{"formula": "WNi6Zn", "sg": "P4/mmm, no. 123", "case": "biaxial ε∥ = +2%, (001) plane", "xc": "DFT-PBEsol", "volume [Å^3/atom]": 11.4}
{"formula": "CsAg2F3", "sg": "Immm", "xc": "DFT (r2SCAN)", "volume [Å^3/atom]": 19.0}
{"formula": "InGa3P3As", "sg": "R3m, no. 160", "case": "biaxial ε∥ = -1%, (0001) plane", "xc": "GFN1-xTB (tight binding)", "volume [Å^3/atom]": 23.1}
{"formula": "AuCu2In", "sg": "P4/mmm, no. 123", "xc": "DFT (LDA)", "volume [Å^3/atom]": 14.6}
{"formula": "Zn2Hg2SSeTe2", "sg": "Fmm2, no. 42", "xc": "PBE0", "volume [Å^3/atom]": 28.0}
{"formula": "Rb2TlInO4", "sg": "P2/m, no. 10", "case": "biaxial ε∥ = -2%, (010) plane", "xc": "DFT-PBEsol", "volume [Å^3/atom]": 15.6}
{"formula": "Ta2Ag", "sg": "I4/mmm, no. 139", "xc": "hybrid DFT (HSE06)", "volume [Å^3/atom]": 17.8}
{"formula": "NbSiSe", "sg": "P4/nmm, no. 129", "xc": "HSE06+D3(BJ)", "volume [Å^3/atom]": 16.7}
{"formula": "Sn2TaNbO7", "sg": "Cm, no. 8", "xc": "DFT-PBEsol", "volume [Å^3/atom]": 13.8}
{"formula": "Ag3PdNi", "sg": "P2/m, no. 10", "case": "at p = 8 GPa", "xc": "HSE12", "remark": "doubtful: the cell isn't fully relaxed", "volume [Å^3/atom]": 15.1}
{"formula": "PdTa2S4Se2", "sg": "C2/m, no. 12", "xc": "rVV10", "volume [Å^3/atom]": 21.0}
{"formula": "Cs4AuBr2Cl", "sg": "P2/m, no. 10", "xc": "DFT-PBEsol", "volume [Å^3/atom]": 44.7}
{"formula": "OsRuSb4", "sg": "P2/m", "xc": "DFT (LDA)", "volume [Å^3/atom]": 21.2}
{"formula": "CuPt", "sg": "Pmma, no. 51", "xc": "DFT (r2SCAN)", "volume [Å^3/atom]": 13.5}
{"formula": "Nb2Cr3Co", "sg": "R-3m, no. 166", "xc": "hybrid DFT (HSE06)", "volume [Å^3/atom]": 13.2}
{"formula": "K2HgBr3Cl", "sg": "Cm, no. 8", "xc": "DFT (r2SCAN)", "volume [Å^3/atom]": 33.0}
{"formula": "Hf3VSi2", "sg": "Cmmm", "xc": "DFT (r2SCAN)", "volume [Å^3/atom]": 17.2}
{"formula": "4H-Cu", "sg": "P63/mmc", "xc": "CHGNet 0.3.0 (machine-learned potential)", "volume [Å^3/atom]": 11.8, "observed": "Cu (Fm-3m): volume = 11.50 Å³/atom (diffraction)"}
{"formula": "SrYScTe4", "sg": "P2/m, no. 10", "case": "biaxial ε∥ = +2.4%, (001) plane", "xc": "PET-OMAD-S (machine-learned potential)", "volume [Å^3/atom]": 35.4}
{"formula": "SrPbO2", "sg": "P4mm, no. 99", "xc": "DFT (LDA)", "volume [Å^3/atom]": 16.8}
{"formula": "NiAlP", "sg": "F-43m, no. 216", "xc": "DFT-PBEsol", "volume [Å^3/atom]": 13.3}
{"formula": "WPt2In", "sg": "P4/mmm", "xc": "DFT (r2SCAN)", "volume [Å^3/atom]": 16.5}
{"formula": "ceria (cerium dioxide)", "sg": "Fm-3m, no. 225", "case": "biaxial ε∥ = +2%, (001) plane", "xc": "DFT (r2SCAN)", "volume [Å^3/atom]": 13.8, "observed": "unstrained CeO2 (Fm-3m): volume = 13.20 Å³/atom (diffraction)"}
{"formula": "Ba2SbNbO6", "sg": "C2/m, no. 12", "xc": "DFT-PBEsol", "volume [Å^3/atom]": 15.1}
{"formula": "ScPtP", "sg": "F-43m, no. 216", "xc": "DFT-PBEsol", "volume [Å^3/atom]": 17.6}
{"formula": "SZO", "sg": "R-3, no. 148", "xc": "rigid-ion Morse (force field)", "volume [Å^3/atom]": 15.4, "observed": "SrZrO3 (Pnma): volume = 13.79 Å³/atom (diffraction)"}
{"formula": "γ''-NbNi3", "case": "[001] axis strained uniaxially by +2%", "xc": "hybrid DFT (HSE06)", "volume [Å^3/atom]": 12.0, "observed": "unstrained NbNi3 (I4/mmm): volume = 12.14 Å³/atom (diffraction)"}
{"formula": "RbNaCdF6", "sg": "P312, no. 149", "xc": "DFT (LDA)", "volume [Å^3/atom]": 17.2}
{"formula": "ordered Hf0.5Zr1.5Cu", "sg": "P4mm, no. 99", "xc": "PET-OMat-S (machine-learned potential)", "volume [Å^3/atom]": 19.2}
{"formula": "Sr2OI2", "sg": "Ibam", "case": "+2% biaxial strain in the (100) plane", "xc": "PET-OMat-S+D3(BJ) (machine-learned potential)", "volume [Å^3/atom]": 31.6, "observed": "unstrained Sr2OI2 (Ibam): volume = 31.09 Å³/atom (173 K, diffraction)"}
{"formula": "copper aluminium diselenide", "sg": "Pm, no. 6", "case": "at p = 0.5 GPa", "xc": "rVV10", "volume [Å^3/atom]": 21.5, "observed": "CuAlSe2 (I-42d) at ambient pressure: volume = 21.54 Å³/atom (diffraction)"}
{"formula": "Na2AcLuS4", "sg": "P2/m, no. 10", "xc": "hybrid DFT (HSE06)", "volume [Å^3/atom]": 24.7}